When Cu3Ag7 (space group C2/m) (pressurized to 8 GPa) is calculated with r²SCAN, the a-axis length is 9.385 Å, the length of lattice vector b is 2.831 Å, the c-axis length is 11.13 Å, the density ρ is 10.71 g/cm3, the ⟨dNN⟩ is 2.630 Å and the minimum distance from Ag to its nearest neighbors is 2.567 Å.
When YLu2Sc3Pd6 (space group Immm) (-0.5% uniaxial strain along [001]) is calculated with r²SCAN, the a-axis length is 4.783 Å, the length of lattice vector b is 6.745 Å, the c-axis length is 14.25 Å, the density ρ is 8.758 g/cm3, the ⟨dNN⟩ is 2.881 Å and the minimum distance from Y to its nearest neighbors is 2.950 Å.
When PbBaNCl (space group Pmm2) (pressurized to 3 GPa) is calculated with r²SCAN, the a-axis length is 3.708 Å, the length of lattice vector b is 5.581 Å, the c-axis length is 4.911 Å, the density ρ is 6.437 g/cm3, the ⟨dNN⟩ is 2.575 Å and the minimum distance from Pb to its nearest neighbors is 2.302 Å.
We ran r²SCAN on NbPbF6 (space group Fm-3m) and found that its a-axis length is 8.868 Å, its density ρ is 3.944 g/cm3 and its ⟨dNN⟩ is 2.039 Å.
When InBAs2 (space group R3m) is calculated with r²SCAN, the a-axis length is 3.841 Å, the c-axis length is 38.98 Å, the density ρ is 5.511 g/cm3 and the ⟨dNN⟩ is 2.264 Å.
When LaSbO4 (space group I41/a) is calculated with HSE06, the a-axis length is 5.416 Å, the c-axis length is 11.70 Å, the density ρ is 6.284 g/cm3 and the ⟨dNN⟩ is 1.990 Å.
We ran HSE06 on Be4Zn2Se5Te (space group P3m1) (+0.5% biaxial strain in the (0001) plane) and found that its a-axis length is 3.835 Å, its c-axis length is 18.89 Å, its density ρ is 4.755 g/cm3, its ⟨dNN⟩ is 2.288 Å, its minimum distance from Te to its nearest neighbors is 2.388 Å and its maximum distance from Te to its first-shell neighbors is 2.630 Å.
We ran GGA-PBEsol on PdCo2RhO6 (space group R3) (R3 order with 75% unlike pairs) and found that its a-axis length is 4.973 Å, its c-axis length is 13.37 Å, its density ρ is 7.360 g/cm3 and its ⟨dNN⟩ is 1.933 Å.
We ran r²SCAN on Ag2Y3La (space group P4/mmm) (+3.6% uniaxial strain parallel to [110]) and found that its a-axis length is 3.675 Å, its c-axis length is 12.53 Å, its density ρ is 6.102 g/cm3, its ⟨dNN⟩ is 3.185 Å, its minimum distance from Y to its nearest neighbors is 3.077 Å and its maximum distance from Y to its first-shell neighbors is 3.223 Å.
We ran r²SCAN on Ti4WCu3 (space group P4/mmm) and found that its a-axis length is 3.132 Å, its c-axis length is 12.14 Å, its density ρ is 7.895 g/cm3, its ⟨dNN⟩ is 2.677 Å, its minimum distance from Cu to its nearest neighbors is 2.664 Å and its maximum distance from Cu to its first-shell neighbors is 3.132 Å.
When Nb2SbO7F (space group Cmmm) ((001)-plane biaxial strain: -1.5%) is calculated with HSE06, the a-axis length is 6.326 Å, the length of lattice vector b is 10.54 Å, the c-axis length is 3.810 Å, the density ρ is 5.734 g/cm3, the ⟨dNN⟩ is 1.942 Å and the minimum distance from F to its nearest neighbors is 2.061 Å.
When Zn2Si2PSb2As (space group C2) is calculated with HSE06, the a-axis length is 12.67 Å, the length of lattice vector b is 5.833 Å, the c-axis length is 5.745 Å, the density ρ is 4.691 g/cm3, the ⟨dNN⟩ is 2.403 Å and the angle β between the conventional lattice vectors a and c is 116.6 °.
We ran r²SCAN on SnAg6SO8 (space group I41/amd) ((110)-plane biaxial strain: -1%) and found that its a-axis length is 7.090 Å, its c-axis length is 18.39 Å, its density ρ is 6.653 g/cm3, its ⟨dNN⟩ is 1.913 Å, its minimum distance from S to its nearest neighbors is 1.483 Å and its maximum distance from S to its first-shell neighbors is 1.483 Å.
We ran r²SCAN on La4PdAg3 (space group Pmm2) (+0.75% biaxial strain in the (001) plane) and found that its a-axis length is 4.070 Å, its length of lattice vector b is 4.930 Å, its c-axis length is 11.22 Å, its density ρ is 7.269 g/cm3, its ⟨dNN⟩ is 3.059 Å and its minimum distance from La to its nearest neighbors is 3.012 Å.
When SrZn3Ga (space group I4mm) (-0.75% biaxial strain in the (110) plane) is calculated with r²SCAN, the a-axis length is 4.350 Å, the c-axis length is 10.53 Å, the density ρ is 5.895 g/cm3, the ⟨dNN⟩ is 2.707 Å, the minimum distance from Ga to its nearest neighbors is 2.553 Å and the maximum distance from Ga to its first-shell neighbors is 2.560 Å.
We ran GGA-PBEsol on TiSe (space group P63/mmc) and found that its a-axis length is 3.358 Å, its c-axis length is 6.761 Å, its density ρ is 6.381 g/cm3 and its ⟨dNN⟩ is 2.572 Å. Experimentally, it has a = 3.572, c = 6.205 Å (NiAs type).
We ran r²SCAN on NiCu5Co4 (space group P2/m) (+0.8% uniaxial strain parallel to [100]) and found that its a-axis length is 4.522 Å, its length of lattice vector b is 2.437 Å, its c-axis length is 10.43 Å, its density ρ is 9.034 g/cm3, its ⟨dNN⟩ is 2.431 Å and its minimum distance from Cu to its nearest neighbors is 2.435 Å.
When GaHf2C (space group R3m) (pressurized to 4 GPa) is calculated with r²SCAN, the a-axis length is 3.239 Å, the c-axis length is 20.93 Å, the density ρ is 11.50 g/cm3, the ⟨dNN⟩ is 2.410 Å, the minimum distance from Hf to its nearest neighbors is 2.229 Å and the maximum distance from Hf to its first-shell neighbors is 2.267 Å.
We ran r²SCAN on Al4NiCo5Ti2 (space group I4/mmm) (+1.5% uniaxial strain parallel to [001]) and found that its a-axis length is 4.092 Å, its c-axis length is 17.14 Å, its density ρ is 6.444 g/cm3, its ⟨dNN⟩ is 2.483 Å, its minimum distance from Ti to its nearest neighbors is 2.483 Å and its maximum distance from Ti to its first-shell neighbors is 2.510 Å.
We ran r²SCAN on IrIn2BiO8 (space group Cmmm) (-0.8% biaxial strain in the (001) plane) and found that its a-axis length is 6.692 Å, its length of lattice vector b is 6.872 Å, its c-axis length is 6.593 Å, its density ρ is 8.313 g/cm3, its ⟨dNN⟩ is 2.011 Å and its minimum distance from In to its nearest neighbors is 2.122 Å.
When Mo2CrS2Se4 (space group P3m1) is calculated with rVV10 (remark: not the ground state; doubtful), the a-axis length is 3.273 Å, the c-axis length is 19.65 Å, the density ρ is 5.682 g/cm3 and the ⟨dNN⟩ is 2.492 Å.
We ran GGA-PBEsol on Fe9PdPt2 (space group P4/mmm) (-1% uniaxial strain parallel to [001]) and found that its a-axis length is 3.692 Å, its c-axis length is 10.91 Å, its density ρ is 11.15 g/cm3, its ⟨dNN⟩ is 2.589 Å, its minimum distance from Fe to its nearest neighbors is 2.586 Å and its maximum distance from Fe to its first-shell neighbors is 2.611 Å.
When VTiO4 (space group I-4m2) ((001)-plane biaxial strain: +1.5%) is calculated with r²SCAN, the a-axis length is 3.810 Å, the c-axis length is 9.247 Å, the density ρ is 4.029 g/cm3, the ⟨dNN⟩ is 1.932 Å, the minimum distance from Ti to its nearest neighbors is 1.943 Å and the maximum distance from Ti to its first-shell neighbors is 1.990 Å.
We ran r2SCAN+D3(BJ) on Sc2S2Se (space group R-3m) and found that its a-axis length is 3.776 Å, its c-axis length is 27.05 Å, its density ρ is 3.474 g/cm3 and its ⟨dNN⟩ is 2.549 Å.
When Au3CuNi2Pt6Ir4 (space group P1) (pressurized to 6 GPa) is calculated with r²SCAN, the a-axis length is 4.705 Å, the length of lattice vector b is 5.453 Å, the c-axis length is 9.854 Å, the density ρ is 19.63 g/cm3, the ⟨dNN⟩ is 2.624 Å and the minimum distance from Pt to its nearest neighbors is 2.607 Å.
We ran HSE06 on Cd2MgTe3 (space group Cc) and found that its a-axis length is 7.993 Å, its length of lattice vector b is 13.84 Å, its c-axis length is 7.999 Å, its density ρ is 5.031 g/cm3, its ⟨dNN⟩ is 2.810 Å and its angle β between the conventional lattice vectors a and c is 109.5 °.
When C26H16O2 (space group P21/c) ((010)-plane biaxial strain: +3%) is calculated with r2SCAN+D3(BJ), the a-axis length is 18.17 Å, the length of lattice vector b is 7.186 Å, the c-axis length is 6.747 Å, the density ρ is 1.373 g/cm3, the ⟨dNN⟩ is 1.164 Å and the minimum distance from C to its nearest neighbors is 1.077 Å. Measurements on C26H16O2 (P21/c) find a = 17.914, b = 7.661, c = 6.658 Å (single crystal, 296 K, single-crystal X-ray diffraction, on the paper's own axes).
We ran r²SCAN on Ti3CoPd2Ge3 (space group Amm2) and found that its a-axis length is 3.727 Å, its length of lattice vector b is 11.36 Å, its c-axis length is 6.322 Å, its density ρ is 7.854 g/cm3 and its ⟨dNN⟩ is 2.476 Å.
We ran r²SCAN on Ga2Cu4AgLiS8 (space group Amm2) (pressurized to 15 GPa) (remark: doubtful) and found that its a-axis length is 7.567 Å, its length of lattice vector b is 7.604 Å and its c-axis length is 8.999 Å.
When Sn3Ge12Pb (space group P3m1) (+0.5% uniaxial strain parallel to [11-20]) is calculated with r²SCAN, the a-axis length is 4.186 Å, the c-axis length is 27.53 Å, the density ρ is 5.683 g/cm3, the ⟨dNN⟩ is 2.527 Å, the minimum distance from Pb to its nearest neighbors is 2.651 Å and the maximum distance from Pb to its first-shell neighbors is 2.703 Å.
We ran r²SCAN on Co2VTa (space group P21/m) (pressurized to 8 GPa) and found that its a-axis length is 4.787 Å, its length of lattice vector b is 3.822 Å, its c-axis length is 5.770 Å, its density ρ is 11.57 g/cm3, its ⟨dNN⟩ is 2.394 Å and its minimum distance from Ta to its nearest neighbors is 2.465 Å.
When Bi4Ga4CdSe (space group R3m) (pressurized to 2 GPa) is calculated with r²SCAN, the a-axis length is 4.410 Å, the c-axis length is 53.78 Å, the density ρ is 7.185 g/cm3, the ⟨dNN⟩ is 2.649 Å, the minimum distance from Se to its nearest neighbors is 2.438 Å and the maximum distance from Se to its first-shell neighbors is 2.701 Å.